{"compound": "SnWO4", "space_group": "Pnna, orthorhombic", "method": "HSE06", "mean atomic volume [Å^3/atom]": 14, "experiment": "volume = 13.65 Å³/atom (diffraction)"}
{"compound": "Y3InTe2", "space_group": "Immm, orthorhombic", "method": "r²SCAN+rVV10", "mean atomic volume [Å^3/atom]": 29}
{"compound": "Mn2Co3Si", "space_group": "Cmmm, orthorhombic", "method": "r²SCAN+DMFT at 600 K with a fixed double counting, paramagnetic, with an assumed rate for phonons", "electrical resistivity at 600 K from dynamical mean-field theory [micro-ohm cm]": 189, "DMFT Seebeck coefficient at 600 K [uV/K]": -3}
{"compound": "Mg2TiN2", "space_group": "P-3m1, trigonal", "method": "r²SCAN+rVV10", "bulk elastic modulus [GPa]": 130}
{"compound": "CaHgIn2", "space_group": "I4/mmm, tetragonal", "method": "r2SCAN", "mean atomic volume [Å^3/atom]": 25}
{"compound": "Lu3Te4", "space_group": "Cmmm, orthorhombic", "method": "r2SCAN", "total magnetic moment per atom [μ_B/atom]": 0.0}
{"compound": "CaCuSF", "space_group": "P4/nmm", "method": "HSE06", "computed minimum direct band gap [eV]": 2.81, "mass density [g/cm^3]": 4.20, "E_compound − E_competing phases [meV/atom]": 6}
{"compound": "Ca6Sn2NF", "space_group": "Fm-3m, cubic", "method": "phonons at Γ and the response to a field (r²SCAN)", "low-frequency dielectric constant used as input to AMSET": 28.5, "polar phonon effective energy ħω_eff [meV]": 25}
{"compound": "HgCd2O3", "space_group": "C2/m, monoclinic", "system": "temperature: 300", "method": "Boltzmann equation in r²SCAN", "Tr(κL)/3 at 300 K from DFT (r2SCAN) and the Boltzmann transport equation [W/m·K]": 5.96, "smallest eigenvalue of the κL tensor at 300 K (r2SCAN-BTE) [W/m·K]": 4.58, "lattice thermal conductivity anisotropy ratio κ_max/κ_min at 300 K (BTE, r2SCAN)": 1.75, "mean relative phonon linewidth at 300 K (r2SCAN) [%]": 4.2, "wave-like tunneling fraction of the lattice thermal conductivity at 300 K calculated with r2SCAN [%]": 4.48}
{"compound": "delafossite AgInO2", "space_group": "R-3m, rhombohedral", "method": "r²SCANh", "total magnetic moment per atom [μ_B/atom]": 0.0}
{"compound": "ScNiSi", "space_group": "Pnma, orthorhombic", "method": "r2SCAN", "bulk elastic modulus [GPa]": 142}
{"compound": "Ti4CN3", "space_group": "R-3m, rhombohedral", "method": "r2SCAN", "ratio of the second-largest to the largest principal plasma energy": 1, "flat-surface absorptance averaged over the solar spectrum [%]": 36, "T_vis (daylight, 10 nm thick film) [%]": 61, "localised surface plasmon Q factor (−ε1/ε2) for 800 nm light": 3.64, "spectral reflectance at 800 nm [%]": 87, "reflectance difference between polarizations at 800 nm [points]": 0}
{"compound": "Mg3Al4O9", "space_group": "Cmm2, orthorhombic", "method": "r²SCAN with the gap of HSE06, with independent particles", "film k at 193 nm": 0.13, "film refractive index at 193 nm": 1.90}
{"compound": "4H-Ag", "space_group": "P63/mmc", "system": "(0001) surface", "method": "r2SCAN", "γ_surf [J/m2]": 0.9, "experiment": "Ag (Fm-3m): mean surface energy = 1.14 J/m² (crystal-vapor)"}
{"compound": "Sn2Te3", "space_group": "R-3m, rhombohedral", "system": "temperature: 300", "method": "Boltzmann equation in PET-OMAD, on a structure that the potential relaxed and DFT didn't", "remark": "without scattering by electrons; metallic, and in good metals electrons carry most of the heat; the lattice part leaves out scattering by electrons, so may be too high", "Tr(κL)/3 at 300 K (BTE, ML interatomic potential) [W/m·K]": 1.88, "largest principal value of the lattice thermal conductivity tensor at 300 K (machine learning interatomic potential, phonon BTE) [W/m·K]": 1.92, "lattice thermal conductivity along the least conductive direction at 300 K (BTE, machine-learned potential) [W/m·K]": 1.79, "ratio of largest to smallest principal lattice thermal conductivity at 300 K from the phonon Boltzmann equation with a machine-learnt potential": 1.07, "isotopically pure mean κL at 300 K (MLIP, BTE) [W/m·K]": 1.90, "a-axis lattice thermal conductivity at 300 K (BTE, machine-learned potential) [W/m·K]": 1.92}
{"compound": "gamma-P3N5", "method": "r2SCAN", "total magnetic moment per atom [μ_B/atom]": 0.0}
{"compound": "ordered Ga0.5Al0.5Sb", "space_group": "P-4m2, tetragonal", "system": "temperature: 300, grain: 20, mass of: Sb, mass: 74.9", "method": "Boltzmann equation in the hybrid HSE06, with Sb's mass set to 74.9", "off-diagonal share of the phonon thermal conductivity at 300 K in an HSE06 BTE calculation with the mass of one atomic species changed [%]": 0.13, "4ph share of the total scattering rate of heat-carrying phonons at 300 K (HSE06 phonon BTE, mass substitution on one element) [%]": 12.3, "MFP above which phonons carry half of the heat at 300 K (HSE06 Boltzmann transport, mass of one element altered) [nm]": 352.2, "HSE06 phonon BTE thermal conductivity in the a direction at 300 K with a modified mass for one atomic species [W/m·K]": 31.88, "lattice thermal conductivity along the b axis at 300 K from the Boltzmann transport equation in HSE06 with the atomic mass of one element changed [W/m·K]": 31.88, "c-axis κL at 300 K (HSE06, phonon BTE, one element's mass modified) [W/m·K]": 28.25}
{"compound": "γ-Y2Si2O7", "method": "r2SCAN", "E_f [eV per atom]": -3.5}
{"compound": "BaPt", "space_group": "P63/mmc, hexagonal", "method": "r2SCAN", "spin polarization of the current (negative for minority spin) [%]": 0.00, "ωp,min over all directions [eV]": 2.23, "largest plasma energy ħω_p along any direction [eV]": 2.61, "bulk resistivity times mean free path, ρ0λ [10⁻¹⁶ Ω m²]": 50.1, "minimum ρλ over the transport axes [10⁻¹⁶ Ω m²]": 47.8, "ρλ along the worst axis [10⁻¹⁶ Ω m²]": 51.3}
{"compound": "Rb3Ag3P2", "space_group": "R-3m, rhombohedral", "method": "r²SCAN+rVV10", "G [GPa]": 12, "E-modulus [GPa]": 31}
{"compound": "ZrW7(321) surface", "space_group": "Im-3m, cubic", "method": "r2SCAN", "γ_surf [J/m2]": 3.4}
{"compound": "Mg2HfZr2", "space_group": "I4/mmm, tetragonal", "method": "r2SCAN", "mean atomic volume [Å^3/atom]": 23}
{"compound": "CuZn2AlS4", "space_group": "I-42m", "method": "r²SCANh", "computed minimum direct band gap [eV]": 2.96, "mass density [g/cm^3]": 3.82, "E_compound − E_competing phases [meV/atom]": 1}
{"compound": "InZr4Te8", "space_group": "R-3m", "method": "the bands' velocities (r²SCAN, with PBEsol's spin-orbit correction)", "plasma energy ħω_p (r2SCAN) [eV]": 1.87}